Simulation summary

germanium oxide [P63/mmc, No. 194]
functional: HSE06@PBE
theoretical band gap E_g: 4.81 eV
expt.: GeO2 (rutile, P42/mnm): band gap 4.68 eV (10 K, optical absorption)

KCuH2O2 [C2, No. 5], under 2.5 GPa
functional: hybrid DFT (HSE06)
theoretical band gap E_g: 4.25 eV

HfSnO4 [Cmmm, No. 65]
functional: hybrid DFT (HSE06)
theoretical band gap E_g: 4.04 eV

AsTaSe4 [Cmmm, No. 65]
functional: LAK
theoretical band gap E_g: 0.00 eV